Simulation summary

Hg2OI (C2/c) | PBE | atomic volume: 28.1 Å^3/atom [lab value: volume = 25.21 Å³/atom (diffraction)]